DFT results

At the DFT (PBEsol) level, CoCuAl (#107) (uniaxial strain ε = -2.4% along [110]) (remark: without LO-TO splitting) shows an ω_max(Γ) of 333 cm^-1. According to HSE06 hybrid DFT, Ni₂Ga₂Sn (#164) (remark: without LO-TO splitting) has an ω_max(Γ) of 260 cm^-1. According to r2SCAN meta-GGA, Al2InP3 (P6322) (-1.2% biaxial strain in the (10-10) plane) (remark: without LO-TO splitting) has an ω_max(Γ) of 366 cm^-1. According to HSE06 hybrid DFT, Cs₃SeO₄F (#215) (at the lattice parameters of Cs₃TeO₄F) (remark: doubtful: two programs disagree under PBEsol; without LO-TO splitting) has an ω_max(Γ) of 866 cm^-1. At the r2SCAN meta-GGA level, LuMoO₄Br (#2) (uniaxial strain ε = -1.6% along [001]) (remark: without LO-TO splitting) shows an ω_max(Γ) of 962 cm^-1. According to r2SCAN meta-GGA, Cs₂CdS₂ (#72) (-0.8% equibiaxial strain in (010)) (remark: without LO-TO splitting) has an ω_max(Γ) of 272 cm^-1. According to DFT (PBEsol), LiCdSBr (#156) (remark: without LO-TO splitting) has an ω_max(Γ) of 365 cm^-1. According to PET-MAD-S 1.6 (machine-learned potential), Mg₄CuGa (#97) (-1.5% equibiaxial strain in (100)) (remark: without LO-TO splitting) has an ω_max(Γ) of 276 cm^-1. According to PET-OMAD-S (machine-learned potential), PtIr (#59) (remark: without LO-TO splitting) has an ω_max(Γ) of 198 cm^-1. Measurements on ZrGeO4 (I41/a) find a highest zone-centre phonon of 802 cm⁻¹ (powder, Raman spectroscopy). According to PET-MAD-S 1.6 (machine-learned potential), scheelite zirconium germanate (remark: without LO-TO splitting) has an ω_max(Γ) of 785 cm^-1. At the DFT (PBEsol) level, Ti₆NbMoGe₄ (#12) (remark: without LO-TO splitting) shows an ω_max(Γ) of 320 cm^-1. At the DFT (PBEsol) level, NbAlW₁₀ (#2) (remark: without LO-TO splitting) shows an ω_max(Γ) of 318 cm^-1. According to r2SCAN meta-GGA, CdSe (cadmium selenide) (#136) (remark: without LO-TO splitting) has an ω_max(Γ) of 191 cm^-1. In the lab, unstrained InSe (γ (3R), R3m) shows a highest zone-centre phonon of 225 cm⁻¹ (single crystal, A1 nonpolar mode, Raman scattering). According to PET-OMAD-S+D3(BJ) (machine-learned potential), γ-indium monoselenide (#160) (+1.5% shear deformation between [11̄00] and [0001]) (remark: without LO-TO splitting) has an ω_max(Γ) of 228 cm^-1. According to DFT (PBEsol), WMo₂ (#2) (+3% equibiaxial strain in (010)) (remark: without LO-TO splitting) has an ω_max(Γ) of 256 cm^-1. According to PET-MAD-S 1.6+D3(BJ) (machine-learned potential), Fr₂TlInCl₆ (#225) (remark: without LO-TO splitting) has an ω_max(Γ) of 271 cm^-1. At the PET-OMat-S (machine-learned potential) level, In₂BAlSb₂P₂ (#1) (remark: without LO-TO splitting) shows an ω_max(Γ) of 640 cm^-1. At the MACE-MPA-0 (machine-learned potential) level, Li₂BaHfO₄ (#121) (remark: without LO-TO splitting) shows an ω_max(Γ) of 666 cm^-1. According to PET-OMAD-S (machine-learned potential), hexagonal magnesium diboride (uniaxial strain ε = +1.5% along [112̄0]) (remark: without LO-TO splitting) has an ω_max(Γ) of 730 cm^-1. According to r2SCAN meta-GGA, ZrTi₂AlB (#123) (remark: without LO-TO splitting) has an ω_max(Γ) of 676 cm^-1. According to HSE12s, LaY₂In (#123) (remark: without LO-TO splitting) has an ω_max(Γ) of 139 cm^-1. At the DFT (PBEsol) level, W₅TiN₆ (#156) (remark: without LO-TO splitting) shows an ω_max(Γ) of 755 cm^-1. According to PBEsol+D4, ordered Mg₀.₇₅Hg₀.₂₅S (#215) (+3% equibiaxial strain in (110)) (remark: without LO-TO splitting) has an ω_max(Γ) of 336 cm^-1. At the DFT (PBEsol) level, RbMgRhH₆ (#216) (remark: without LO-TO splitting) shows an ω_max(Γ) of 1886 cm^-1. According to HSE06 hybrid DFT, W₃S₈O (#65) (remark: without LO-TO splitting) has an ω_max(Γ) of 508 cm^-1. According to GFN1-xTB (tight binding), In₃PAs₂ (#186) (remark: without LO-TO splitting) has an ω_max(Γ) of 339 cm^-1. Measurements on SrCuO2 (Cmcm) find a highest zone-centre phonon of 580 cm⁻¹ (single crystal, polarized far-infrared reflectivity fit). According to PET-OMAD-S (machine-learned potential), orthorhombic SrCuO₂ (remark: without LO-TO splitting) has an ω_max(Γ) of 570 cm^-1. At the BEEF-vdW level, CrS (chromium monosulfide) (#194) (remark: not the ground state; without LO-TO splitting) shows an ω_max(Γ) of 262 cm^-1. At the r2SCAN meta-GGA level, BaMgGa₃ (#119) (remark: without LO-TO splitting) shows an ω_max(Γ) of 234 cm^-1. At the DFT (PBEsol) level, MgHf₂B₆ (#191) (remark: without LO-TO splitting) shows an ω_max(Γ) of 856 cm^-1. According to PET-MAD-S 1.6 (machine-learned potential), MgSnZn2Te4 (C2/m) (remark: without LO-TO splitting) has an ω_max(Γ) of 203 cm^-1. At the SevenNet-0 (machine-learned potential) level, PdNiAuIn (#47) (-3% equibiaxial strain in (001)) (remark: doubtful: it relaxed to a cell whose proportions differ from the given one's by over 8%; without LO-TO splitting) shows an ω_max(Γ) of 210 cm^-1.